| crystal | space group | system | method | remark | result | measured |
|---|---|---|---|---|---|---|
| ScIrGa2 | Cmcm | at 3 GPa | DFT (r2SCAN) | - | distance from iridium to the furthest atom in its first coordination sphere 2.932 Å; dilatation ΔV/V -2.222 % | - |
| RbSnAs | R3m | - | mBJ | - | reciprocal of the direction-averaged inverse hole effective mass 0.531 mₑ | - |
| ordered GaTe$_{0.5}$Se$_{0.5}$ | P$\bar{6}$m2 | uniaxial [11$\bar{2}$0] strain of +1.2% | vdW-DF2 | doubtful: the k-points may have missed a band edge, or a crossing of bands | computed band gap 0.20 eV | GaTe0.5Se0.5 (alloy, monoclinic, C2/m): band gap 1.8 eV (nanostructure, photoluminescence) |
| Ag$_2$InBSe$_4$ | I$\bar{4}$ | - | MACE-MPA-0 (machine-learned potential) | - | Voigt–Reuss–Hill shear modulus 14.12 GPa; E$_{Hill}$ 38.93 GPa; second-order elastic constant C$_{11}$ 67.53 GPa; second-order elastic constant C$_{12}$ 47.02 GPa; second-order elastic constant C$_{13}$ 46.04 GPa; second-order elastic constant C$_{33}$ 65.64 GPa | - |
| YInP$_2$O$_8$ | I$\bar{4}$m2 | - | DFT-PBEsol | - | total (electronic + ionic) dielectric constant 9.5 | - |
| Pb2Ge3 | R-3m | - | PET-MAD-S 1.6 (machine-learned potential) | doubtful: it relaxed to a cell whose proportions differ from the given one's by over 8% | second-order elastic constant C$_{44}$ 13.50 GPa; Poisson's ratio ν$_H$ in the Hill approximation 0.370; longitudinal sound speed in the polycrystalline material 2.877 km/s; polycrystalline transverse sound velocity 1.307 km/s; elastic-constant Debye temperature T$_D$ 141.5 K | - |
| Sr$_3$Ca$_3$SnS$_8$ | R$\bar{3}$m | - | DFT (LDA) | doubtful: it includes the strain energy of another functional's geometry | heat of formation -1.93 eV/atom | - |
| Ti$_3$Pd$_2$Zn | P4mm | - | DFT (r2SCAN) | - | average volume per atom 15.5 Å3/atom | - |
| Ag2GeS2Se | Cmc21 | - | PET-OMat-S (machine-learned potential) | - | Voigt–Reuss–Hill shear modulus 15.02 GPa; E$_{Hill}$ 40.86 GPa; Poisson's ratio ν$_H$ in the Hill approximation 0.360; longitudinal sound speed in the polycrystalline material 3.732 km/s; polycrystalline transverse sound velocity 1.743 km/s; elastic-constant Debye temperature T$_D$ 202.1 K | - |
| Mg3ZnSTe3 | R3m | on the lattice of Cd3ZnSTe3 | DFT (r2SCAN) | without LO-TO splitting | highest-frequency Γ mode without LO–TO splitting 342 cm⁻¹ | - |
| NaCl-type lanthanum monoxide | - | biaxial ε$_∥$ = -1.5%, (001) plane | DFT-PBEsol | - | average volume per atom 16.2 Å3/atom | - |
| ZrAuGe$_2$ | P4/nmm | - | rev-vdW-DF2 | - | average volume per atom 18.5 Å3/atom | - |